Computed values

According to SCAN, tetragonal TiNbC2 (titanium niobium carbide) (No. 123) (remark: doubtful: it includes the strain energy of another functional's geometry) has a formation energy of -0.87 eV per atom.

According to PET-OMAD-S (machine-learned potential), tetragonal ordered ZnS0.5Se0.5 (No. 115) has an elastic constant C44 of 41.90 GPa, a Poisson's ratio (Hill average) of 0.307, a longitudinal speed of sound in a polycrystal of 4.771 km/s, a transverse speed of sound in a polycrystal of 2.519 km/s and an elastic Debye temperature of 305.1 K.

At the DFT (LDA) level, trigonal VReSTe3 (No. 156) shows a density of states within about 0.2 eV of the Fermi level of 1.004 states/eV per atom.

According to DFT (LDA), monoclinic CSi3 (No. 8) has a calculated band gap of 0.00 eV.

According to DFT (r2SCAN), trigonal HfNb2CN2 (No. 156) (-1% (11-20) biaxial strain) has a density of states within about 0.2 eV of the Fermi level of 0.401 states/eV per atom, an energy relative to the unstrained cell of 4.098 meV/atom and a mean in-plane stress, positive in tension of -5.811 GPa.

At the DFT-PBE level, trigonal LiNiO6Cl (No. 149) (-1% (11-20) biaxial strain) shows a lattice constant a of 4.652 Å, a lattice constant c of 4.677 Å, a density of 3.708 g/cm³, a mean distance to the nearest neighbour of 1.760 Å, a shortest distance from Li to its first shell of neighbours of 2.184 Å and a longest distance from Li to its first shell of neighbours of 2.223 Å.

According to DFT (LDA), CoCu (R-3m) has a magnetic moment of 0.77 μB per atom.

According to DFT-PBE, LaScAl2O6 (P-3m1) has a density of 4.577 g/cm³, a mean distance to the nearest neighbour of 1.947 Å, a lattice constant a of 3.481 Å, a lattice constant c of 11.54 Å and a mean distance from the Sc site to its 6 nearest neighbours of 2.199 Å.

At the DFT (LDA) level, rhombohedral chromium sesquiselenide (Cr2Se3) (No. 148) (+2.25% strain along the [0001] axis, no transverse cell relaxation) shows a magnetic moment of 0.00 μB per atom.

According to DFT-PBEsol, monoclinic AuAlSSe (No. 9) (in the unit cell of AgAlSSe) has an electron effective mass of 0.42 electron masses.

At the rev-vdW-DF2 level, trigonal WMoSe2Te2 (No. 156) (uniaxially strained by +0.75% along [11-20]) shows a lattice constant a of 3.421 Å, a lattice constant c of 13.57 Å, a density of 8.331 g/cm³, a mean distance to the nearest neighbour of 2.612 Å, a shortest distance from W to its first shell of neighbours of 2.560 Å and a longest distance from W to its first shell of neighbours of 2.729 Å.

At the DFT-PBEsol level, Pb2HfSnO6 (P4mm) (+1% biaxial strain in the (001) plane) shows a calculated smallest direct gap of 2.494 eV.

According to DFT-PBE, Ge2N2O (Cmc21) (-2% biaxial strain in the (010) plane) has a calculated smallest direct gap of 2.924 eV.

At the PET-OMAD-S+D3(BJ) (machine-learned potential) level, ScAlN2 (P4/mmm) (+1.6% biaxial strain in the (100) plane) shows an energy relative to the unstrained cell of 7.990 meV/atom and a mean in-plane stress, positive in tension of 8.141 GPa.

At the r2SCAN+D3(BJ) level, trigonal ScGaTe3 (scandium gallium telluride) (No. 156) shows a formation energy of -0.60 eV per atom.

According to DFT-PBE, monoclinic H2CdSiO4 (No. 6) has a hole mass (harmonic mean over directions) of 1.266 m_e.

At the GFN1-xTB (tight binding) level, In6PAs5 (P3m1) (-2.4% biaxial strain in the (0001) plane) shows an energy relative to the unstrained cell of 8.505 meV/atom and a mean in-plane stress, positive in tension of -2.055 GPa.

At the BLYP level, trigonal intermetallic Pd2CoAl (No. 156) (at p = 2.5 GPa) shows a magnetic moment of 0.33 μB per atom.

According to DFT (r2SCAN), monoclinic CaBAs (No. 12) (-1.2% (001) biaxial strain) has a volume of 21.2 Å³ per atom.

According to MACE-MPA-0 (machine-learned potential), rhombohedral cadmium zirconate (CdZrO3) (No. 161) has a bulk modulus of 159 GPa.

According to SevenNet-0 (machine-learned potential), C15 ZrFe2 has a formation energy of -0.34 eV per atom. Experimentally, ZrFe2 (Fd-3m) has a formation enthalpy of -75 kJ/mol, or -0.259 eV per atom (give or take 0.021, at 298 K, from a review of thermodynamic studies).

According to HSE06@PBE, rhombohedral InBPSb (No. 160) has a calculated band gap of 1.02 eV.

At the DFT-PBEsol level, zinc-blende gallium(III) antimonide (+4.5% (001) biaxial strain) shows a lowest optical phonon at the zone centre (negative if imaginary) of 206.5 cm⁻¹.

According to DFT-PBE, monoclinic PtNiGeSi (No. 6) (+2% (100) biaxial strain) has a density of states within about 0.2 eV of the Fermi level of 0.321 states/eV per atom, an energy relative to the unstrained cell of 7.565 meV/atom and a mean in-plane stress, positive in tension of 3.732 GPa.

At the RPBE level, Ta2N (P63/mmc) shows a calculated band gap of 0.00 eV. Measurements on Ta2N (phase not stated) find a band gap of 0 eV (metallic, no gap).

According to DFT-PBEsol, trigonal ordered CdS0.5Se0.5 (No. 156) has an electron effective mass of 0.08 electron masses.

According to DFT-PBE, Heusler TiCo2Sn has a volume of 14.1 Å³ per atom. Experiment gives it a volume of 13.91 Å³/atom (diffraction).

At the DFT (r2SCAN) level, orthorhombic intermetallic LuRhCo (No. 74) (remark: doubtful: it includes the strain energy of another functional's geometry) shows a formation energy of -0.55 eV per atom.

At the LDA (VWN) level, orthorhombic RuTaO4 (ruthenium tantalum oxide) (No. 65) shows a density of states within about 0.2 eV of the Fermi level of 0.653 states/eV per atom, a spin polarisation near the Fermi level of -39.75 % and a largest spin moment on one atom of 0.525 μB.

According to r2SCAN+rVV10, trigonal PbGe5C2 (No. 156) has a volume of 20.2 Å³ per atom.

At the DFT-PBEsol level, CuSn3 (C2/m) (at 2 GPa) shows a volume of 22.0 Å³ per atom.

At the DFT-PBE level, LaLuO2S (P3m1) (+1.5% biaxial strain in the (0001) plane) shows a volume of 22.2 Å³ per atom.